Compound	Symmetry	Case	Method	Remark	Volume [Å³ per atom]	measured
Fe2Co3Pt	P-3m1	+1.2% uniaxial strain along [0001]	EAM (force field)	-	11.5	-
HgCd5Se3Te3	Pm	-	HSE	-	32.2	-
rutile-type nickel fluoride	-	-	LDA	-	10.4	volume = 11.11 Å³/atom (diffraction)
TaNi7	Fm-3m	-	GGA-PBEsol	-	11.2	-
ordered Si0.5Sn0.5	P-3m1	+1% uniaxial strain along [11-20]	r²SCAN	-	27.3	-
SrNiPdInSi	Pma2	-	GGA-PBEsol	-	19.0	-
ordered Cd0.75Hg0.25S	Amm2	-	CHGNet 0.3.0 (machine-learned potential)	-	26.4	-
CS14	R-3m	at 2 GPa	HSE06+D3	-	23.3	CS14 (R-3m) at ambient pressure: volume = 25.30 Å³/atom (diffraction)
Mo4VN4	I4/m	-	PET-OMat-S (machine-learned potential)	-	10.4	-
C2H6Zn	P21/c	at 4 GPa	r2SCAN+rVV10	-	7.5	-
MgSiSe3	C2/c	-	r²SCAN	-	23.7	-
Cu7In	Fm-3m	-	GGA-PBEsol	-	12.5	-
C8H20AuF6N4P	C2/m	at 2 GPa	rVV10	-	8.3	C8H20AuF6N4P (C2/m) at ambient pressure: volume = 9.40 Å³/atom (90 K, diffraction)
HfZr2N	Immm	-0.75% biaxial strain in the (001) plane	PET-OMat-S (machine-learned potential)	-	17.9	-
ScSiNO2	Imma	-	SevenNet-l3i5 (machine-learned potential)	-	9.0	-
GdNiAl4Ge2	R-3m	-	MACE-MPA-0 (machine-learned potential)	-	18.9	-
TaRhNiZn	I-4m2	-	GGA-PBEsol	-	13.5	-
Ag2NiAu	P4/mmm	at 3 GPa	LDA	-	14.4	-
CeFe2Zn3	P6/mmm	-	GGA-PBEsol	doubtful	15.2	-
C5H5BrClN	Pca21	at 0.5 GPa	r2SCAN+D3(BJ)	-	11.9	C5H5BrClN (Pca21) at ambient pressure: volume = 12.89 Å³/atom (297 K, diffraction)
PbCd2S3	P3m1	-	HSE	-	28.5	-
Mg2BeCd3S6	P3m1	-	HSE	-	22.7	-
Ti2Ni7	Fmmm	-	r²SCAN	-	11.6	-
scheelite calcium tungstate	-	+3% uniaxial strain along [001]	r²SCAN	-	13.3	unstrained CaWO4 (I41/a): volume = 13.02 Å³/atom (298 K, diffraction)